Within GGA-PBEsol, t-ZrO2 is found to have an average electron effective mass of 0.76 m0.
rhombohedral ScGe3B3 (space group #160) was studied in GGA-PBE, where its computed band gap equals 0.0 eV.
Within GGA-PBEsol, monoclinic HfSnO4 (space group #11) (+1% biaxial strain in (010), no Poisson relaxation) is found to have a computed minimum direct band gap of 2.569 eV.
Sn3GeO8 (space group Immm) (+1% biaxial strain in the (100) plane) was studied in HSE06@PBE, where its computed band gap equals 2.7 eV.
Within GGA-PBEsol, Ba2PbTiO6 (space group Pmm2) (-3.6% uniaxial strain along [100]) is found to have a strain-induced change in total energy of 10.97 meV/atom and a uniaxial stress σ (positive in tension) of -5.831 GPa.
Within DFT-LDA, Pb3GeSe4 (space group P4/mmm) is found to have a polycrystalline shear modulus in the Voigt-Reuss-Hill approximation of 35.71 GPa, a Hill-averaged Young's modulus of 89.61 GPa, a stiffness matrix element C11 of 108.9 GPa, a stiffness matrix element C12 of 66.03 GPa, a stiffness matrix element C13 of 10.95 GPa and a stiffness matrix element C33 of 154.2 GPa.
Within GGA-PBE, tetragonal ZrSiO4 (space group #125) (applied [100]–[001] shear of +1.5%) (remark: doubtful) is found to have an average electron effective mass of 2.07 m0.
tetragonal ordered Hf0.25Zr0.75O2 (space group #121) (uniaxial strain ε = +1.5% along [001]) was studied in GGA-PBE, where its strain-induced change in total energy equals 1.666 meV/atom and its uniaxial stress σ (positive in tension) equals 3.412 GPa.
trigonal CaMg2Bi2 (space group #164) was studied in PET-OMat-S (machine-learned potential), where its bulk elastic modulus equals 34 GPa. In the lab, it shows a bulk modulus of 37 GPa (synchrotron XRD in a diamond anvil cell).
Within GGA-PBEsol, GeBiSbSe4 (space group I-4m2) is found to have an a-axis lattice constant of 5.711 angstrom, a cell length c of 11.29 angstrom, a crystal density of 6.486 g/cm³ and a mean NN distance of 2.801 angstrom.
MnP-type NiSi (uniaxial strain ε = +1.2% along [001]) was studied in GGA-PBE, where its minimum optical phonon frequency ω_min at the Γ point (imaginary modes negative) equals 148.6 cm-1.
Within PET-OMat-S (machine-learned potential), rhombohedral K2TeBr3I3 (space group #160) is found to have an average volume per atom of 43 Å³/atom.
Within PET-OMat-S (machine-learned potential), tetragonal Rb3ZnCl5 (space group #140) (remark: without LO-TO splitting) is found to have a highest Γ-point phonon frequency of 289 cm-1.
zinc-blende InP (space group F-43m) was studied in GGA-PBE, where its crystal density equals 4.604 g/cm³, its mean NN distance equals 2.575 angstrom, its a-axis lattice constant equals 5.947 angstrom and its minimum distance from In to any other atom equals 2.575 angstrom. Experiment gives it a density of 4.79 g/cm³ (cubic) and a = 5.873 Å (cubic).
Sn7Si5 (space group P3m1) (+2.4% uniaxial strain along [11-20]) was studied in SevenNet-l3i5 (machine-learned potential), where its average volume per atom equals 29 Å³/atom.
fcc Nb was studied in GGA-PBE (remark: doubtful: the cell is unstable against strain in DFT), where its stiffness matrix element C11 equals -20.38 GPa, its stiffness matrix element C12 equals 257.1 GPa and its stiffness matrix element C44 equals -57.64 GPa.
Within PBE+D2, Mn4O3S3 (space group R32) is found to have a computed band gap of 0.0 eV.
trigonal Mg2ZnO3 (space group #164) was studied in SevenNet-l3i5 (machine-learned potential), where its ΔE_f equals -2.2 eV/atom.
Within GGA-PBEsol, h-ScN (wurtzite input cell) is found to have a computed minimum direct band gap of 1.043 eV. As measured, ScN (rock-salt, Fm-3m) has a smallest direct gap of 2.1 eV.
tetragonal ordered Cd0.8Hg0.2S (space group #82) was studied in MACE-MPA-0 (machine-learned potential) (remark: without LO-TO splitting), where its highest Γ-point phonon frequency equals 261 cm-1.
Within HSE, rhombohedral Ge2As2STe4 (space group #160) (+2% biaxial strain in (0001), no Poisson relaxation) is found to have a computed band gap of 0.6 eV.
Within GGA-PBE, cubic HgZn2Sn (space group #216) is found to have an average volume per atom of 21 Å³/atom.
Within PBE+U, CsPtCoF5 (space group Imma) is found to have a highest spin magnetic moment among all atomic sites of 2.780 Bohr magnetons.
Within GGA-PBEsol, tetragonal MnFePt6 (space group #123) ((100) plane strained biaxially by -1.6%) is found to have an average volume per atom of 14 Å³/atom.